DFT results

r2SCAN+SOC predicts that a Mo substitutional on Ta (MoTa) in TaWGe (#157) (1 in 9) has a density of states within about 0.4 eV of the Fermi energy of 0.355 states/eV per atom. r2SCAN+SOC gives Ti substituting for Mo (site 1 of 8) in Ta3WMo8 (P1) (1 in 16) a density of states within about 0.4 eV of the Fermi energy of 0.501 states/eV per atom. DFT-HSE06 predicts that the neutral Ni vacancy (VNi) in TaNi$_{2}$Al$_{3}$ (#123) (24-atom cell) has a density of states within about 0.4 eV of the Fermi energy of 0.256 states/eV per atom. TM gives MgLa$_{2}$YN (#123) a density of states within about 0.4 eV of the Fermi energy of 0.850 states/eV per atom. DFT-r2SCAN gives Sr substituting for Ba in Ba2Zn3In4Sn (P-4m2) (10% Sr) a density of states within about 0.4 eV of the Fermi energy of 0.374 states/eV per atom. DFT-r2SCAN gives a La substitutional on Mo (LaMo) in A15 Mo$_{3}$Sn (#223) (4.17% La) a density of states within about 0.4 eV of the Fermi energy of 0.560 states/eV per atom. Experimentally, YMn6Sn6 (P6/mmm) has an ordered moment of 2.25 μB (for Mn, 2 K, neutron diffraction). DFT-r2SCAN predicts that Y166 (YMn₆Sn₆) (P6/mmm) has a density of states within about 0.4 eV of the Fermi energy of 0.647 states/eV per atom, a spin polarization near E$_{F}$ of -42.72 % and a maximum site-projected spin moment of 3.817 μ_B. r2SCAN+SOC predicts that TiAu$_{8}$ (#139) has a density of states within about 0.4 eV of the Fermi energy of 0.647 states/eV per atom. DFT-HSE06 predicts that a Zr substitutional on Nb ($\mathrm{Zr_{Nb}}$) in NbVMo$_{6}$ (#38) (1 in 4) has a density of states within about 0.4 eV of the Fermi energy of 0.419 states/eV per atom. r2SCAN+rVV10 predicts that BaNi4Ga6 (P-6m2) has a density of states within about 0.4 eV of the Fermi energy of 0.389 states/eV per atom. DFT-PBEsol gives Pt substituting for Rh (site 2 of 3) in Sr2Rh4NiSb3 (C222) (1 in 12) a density of states within about 0.4 eV of the Fermi energy of 0.800 states/eV per atom, a spin polarization near E$_{F}$ of -8.30 %, a total magnetic moment per cell of 2.217 μ_B and a maximum site-projected spin moment of 0.477 μ_B. rMS-RPBEl gives a Cd substitutional on Ga (CdGa) (site 7 of 7) in Ti$_{5}$Ga$_{11}$ (#99) (4.55% Cd) a density of states within about 0.4 eV of the Fermi energy of 0.396 states/eV per atom. r2SCAN+SOC predicts that ScAgGa (#187) has a density of states within about 0.4 eV of the Fermi energy of 0.563 states/eV per atom. DFT-r2SCAN predicts that ZrFe$_{4}$Au (#216) has a density of states within about 0.4 eV of the Fermi energy of 0.643 states/eV per atom, a spin polarization near E$_{F}$ of -43.41 % and a maximum site-projected spin moment of 2.653 μ_B. DFT-PBEsol predicts that Cu$_{4}$MnTe$_{2}$Se$_{2}$ (#5) has a density of states within about 0.4 eV of the Fermi energy of 0.415 states/eV per atom, a spin polarization near E$_{F}$ of 50.15 %, a maximum site-projected spin moment of 3.324 μ_B and an enthalpy of mixing ΔH$_{mix}$ from the I$\bar{4}$2m end members Cu$_{4}$MnSe$_{4}$ and Cu$_{4}$MnTe$_{4}$ of 3.363 meV/atom. WC gives Ti$_{5}$V$_{3}$Al$_{2}$N$_{6}$ (#156) a density of states within about 0.4 eV of the Fermi energy of 0.526 states/eV per atom.